First-principles data

Formula	Space group	Theory	Calculated band gap [eV]	measured
MoSSe	Cm	DFT-HSE06	1.43	MoSSe (Janus 1H monolayer, P3m1): optical gap 1.75 eV (monolayer, 77 K, photoluminescence)